PET-OMat-S (machine-learned potential) run on Ag2Sn3Pb (#224) (remark: without LO-TO splitting) finished: highest optical phonon frequency at Γ = 123 cm-1
PBEsol run on Zr3Ru3GeSi2 (#189) (remark: without LO-TO splitting) finished: highest optical phonon frequency at Γ = 379 cm-1
PET-OMat-S (machine-learned potential) run on CrCdO2 (#166) (remark: without LO-TO splitting) finished: highest optical phonon frequency at Γ = 522 cm-1
PET-OMat-S (machine-learned potential) run on Ir2Co3PtAl2 (Pmmm) (remark: without LO-TO splitting) finished: highest optical phonon frequency at Γ = 325 cm-1
HSE06+D3(BJ) run on C16H6Cl2N4 (#14), at 1 GPa (remark: without LO-TO splitting) finished: highest optical phonon frequency at Γ = 3242 cm-1
PBEsol run on Ag2SnTiTe4 (Fmm2) (remark: without LO-TO splitting) finished: highest optical phonon frequency at Γ = 273 cm-1
MACE-MPA-0+D3(BJ) (machine-learned potential) run on SrZrP2O8 (P-3m1) (remark: without LO-TO splitting) finished: highest optical phonon frequency at Γ = 1139 cm-1
MACE-MPA-0 (machine-learned potential) run on CoPtPd2 (#25) (remark: without LO-TO splitting) finished: highest optical phonon frequency at Γ = 198 cm-1
PBEsol run on MgLi3 (#221) (remark: without LO-TO splitting) finished: highest optical phonon frequency at Γ = 345 cm-1
HSE06 run on Pd2C (#140) (remark: doubtful; without LO-TO splitting) finished: highest optical phonon frequency at Γ = 262 cm-1
MACE-MPA-0+D3(BJ) (machine-learned potential) run on VNO2Cl6 (Cmmm) (remark: without LO-TO splitting) finished: highest optical phonon frequency at Γ = 2325 cm-1
PET-OMat-S (machine-learned potential) run on Lu5Ru4In (#123) (remark: without LO-TO splitting) finished: highest optical phonon frequency at Γ = 162 cm-1
HSE06+D3(BJ) run on perfluoronaphthalene (C10F8) (remark: without LO-TO splitting) finished: highest optical phonon frequency at Γ = 1724 cm-1
MACE-MPA-0 (machine-learned potential) run on Lu2PBi (P4/nmm) (remark: without LO-TO splitting) finished: highest optical phonon frequency at Γ = 339 cm-1
PBEsol run on Y2Pt3PdSn2 (#156) (remark: without LO-TO splitting) finished: highest optical phonon frequency at Γ = 184 cm-1
MACE-MPA-0 (machine-learned potential) run on ErV2 (#191) (remark: doubtful: it relaxed to a cell whose proportions differ from the given one's by over 8%; without LO-TO splitting) finished: highest optical phonon frequency at Γ = 116 cm-1
r2SCAN run on CsAuTeSe2 (C2/c) (remark: without LO-TO splitting) finished: highest optical phonon frequency at Γ = 229 cm-1
HSE06 run on Rh2ZnCoBi8 (I4/mmm) (remark: without LO-TO splitting) finished: highest optical phonon frequency at Γ = 139 cm-1
PBEsol run on KBaSrO6At (F-43m) (remark: without LO-TO splitting) finished: highest optical phonon frequency at Γ = 707 cm-1
PBEsol run on Nb5VCoCu (#25) (remark: without LO-TO splitting) finished: highest optical phonon frequency at Γ = 302 cm-1
PET-MAD-S 1.6 (machine-learned potential) run on RbKPb2P2 (#156) (remark: without LO-TO splitting) finished: highest optical phonon frequency at Γ = 274 cm-1
PBEsol run on Pd5Ni (#189) (remark: without LO-TO splitting) finished: highest optical phonon frequency at Γ = 231 cm-1
MACE-MPA-0 (machine-learned potential) run on Sn2Cd3S3Se2 (#44) (remark: without LO-TO splitting) finished: highest optical phonon frequency at Γ = 231 cm-1
HSE06 run on RuPdAs (#216) (remark: without LO-TO splitting) finished: highest optical phonon frequency at Γ = 248 cm-1
PET-OMat-S (machine-learned potential) run on HfVO4 (C2/m) (remark: without LO-TO splitting) finished: highest optical phonon frequency at Γ = 846 cm-1
BEEF-vdW run on InGaP2 (#156) (remark: without LO-TO splitting) finished: highest optical phonon frequency at Γ = 338 cm-1 [measured: InGaP2 (alloy, F-43m): highest zone-centre phonon = 372 cm⁻¹ (infrared transmission)]
MACE-MPA-0 (machine-learned potential) run on CoAg6 (#166) (remark: without LO-TO splitting) finished: highest optical phonon frequency at Γ = 180 cm-1
PBEsol run on Nb7Cr (#139) (remark: without LO-TO splitting) finished: highest optical phonon frequency at Γ = 239 cm-1
PET-OMat-S+D3(BJ) (machine-learned potential) run on Sn4SiS4Se6 (P3m1) (remark: without LO-TO splitting) finished: highest optical phonon frequency at Γ = 435 cm-1
PBEsol run on IrGe (F-43m) (remark: without LO-TO splitting) finished: highest optical phonon frequency at Γ = 270 cm-1
PET-MAD-S 1.6 (machine-learned potential) run on Ta3Zn (#223) (remark: without LO-TO splitting) finished: highest optical phonon frequency at Γ = 230 cm-1
MACE-MPA-0 (machine-learned potential) run on SrZnSi2O6 (#148) (remark: without LO-TO splitting) finished: highest optical phonon frequency at Γ = 720 cm-1